Simulation summary

[G0W0 with the Bethe-Salpeter equation (from r2SCAN)] NbLa₂LiO₆ (R3̄): calculated E_g^opt (G0W0+BSE) = 4.84 eV, lowest direct exciton energy (G0W0+BSE) = 4.93 eV, calculated E_b of the optical-gap exciton = 0.90 eV
[G0W0 with the Bethe-Salpeter equation (from r2SCAN)] MgSiF6 (P312) (remark: estimated for the indirect exciton, with the direct one at 11.99 eV): calculated E_g^opt (G0W0+BSE) = 11.82 eV
[G0W0 with the Wannier-Mott model (from r2SCAN)] VAgCl₆ (R3̄) (remark: with the Wannier-Mott model standing in for that equation): calculated E_g^opt (G0W0+BSE) = 0.90 eV
[G0W0 with the Bethe-Salpeter equation (from r2SCAN)] ν-DyBO3 (P-1) (remark: 4f levels left out): calculated E_g^opt (G0W0+BSE) = 7.42 eV, lowest direct exciton energy (G0W0+BSE) = 7.42 eV, calculated E_b of the optical-gap exciton = 0.85 eV
[G0W0 with the Bethe-Salpeter equation (from r2SCAN)] ScSr₂KSe₄ (Cmmm): calculated E_g^opt (G0W0+BSE) = 3.22 eV, lowest direct exciton energy (G0W0+BSE) = 3.22 eV, calculated E_b of the optical-gap exciton = 0.27 eV
[G0W0 with the Bethe-Salpeter equation (from r2SCAN)] BaSi6ON8 (Imm2): calculated E_g^opt (G0W0+BSE) = 5.79 eV, lowest direct exciton energy (G0W0+BSE) = 5.88 eV, calculated E_b of the optical-gap exciton = 0.64 eV
[G0W0 with the Bethe-Salpeter equation (from r2SCAN)] berlinite (AlPO4) (P3121): calculated E_g^opt (G0W0+BSE) = 8.59 eV, lowest direct exciton energy (G0W0+BSE) = 8.68 eV, calculated E_b of the optical-gap exciton = 1.12 eV [experiment: AlPO4 (phase not stated): optical gap 8.1 eV]
[G0W0 with the Wannier-Mott model (from r2SCAN)] LiZnN (F-43m) (remark: with the binding by the Wannier-Mott model): calculated E_g^opt (G0W0+BSE) = 1.97 eV [experiment: band gap 1.91 eV (at an unstated temperature)]
[G0W0 with the Bethe-Salpeter equation (from r2SCAN)] AlMg₂LiF₈ (P312): calculated E_g^opt (G0W0+BSE) = 11.87 eV, lowest direct exciton energy (G0W0+BSE) = 11.87 eV, calculated E_b of the optical-gap exciton = 1.37 eV
[G0W0 with the Bethe-Salpeter equation (from r2SCAN)] YOBr (R3̄m) (remark: estimated for the indirect exciton, with the direct one at 5.74 eV): calculated E_g^opt (G0W0+BSE) = 5.50 eV
[G0W0 with the Bethe-Salpeter equation (from r2SCAN)] KBrO₃ (R3m): calculated E_g^opt (G0W0+BSE) = 5.54 eV, lowest direct exciton energy (G0W0+BSE) = 5.54 eV, calculated E_b of the optical-gap exciton = 1.34 eV
[G0W0 with the Bethe-Salpeter equation (from r2SCAN)] KAlS₂O₈ (P3̄m1): calculated E_g^opt (G0W0+BSE) = 8.55 eV, lowest direct exciton energy (G0W0+BSE) = 8.58 eV, calculated E_b of the optical-gap exciton = 1.19 eV
[G0W0 with the Bethe-Salpeter equation (from r2SCAN)] AlCaBO₄ (Pnma) (remark: estimated for the indirect exciton, with the direct one at 7.72 eV): calculated E_g^opt (G0W0+BSE) = 7.43 eV
[G0W0 with the Bethe-Salpeter equation (from r2SCAN)] AlBO3 (P21/c): calculated E_g^opt (G0W0+BSE) = 9.25 eV, lowest direct exciton energy (G0W0+BSE) = 9.25 eV, calculated E_b of the optical-gap exciton = 0.63 eV
[G0W0 with the Bethe-Salpeter equation (from r2SCAN)] KCsS (P4/nmm): calculated E_g^opt (G0W0+BSE) = 3.77 eV, lowest direct exciton energy (G0W0+BSE) = 3.77 eV, calculated E_b of the optical-gap exciton = 0.42 eV
[G0W0 with the Bethe-Salpeter equation (from r2SCAN)] Ti₂K₂O₅ (C2/m): calculated E_g^opt (G0W0+BSE) = 4.40 eV, lowest direct exciton energy (G0W0+BSE) = 4.43 eV, calculated E_b of the optical-gap exciton = 1.50 eV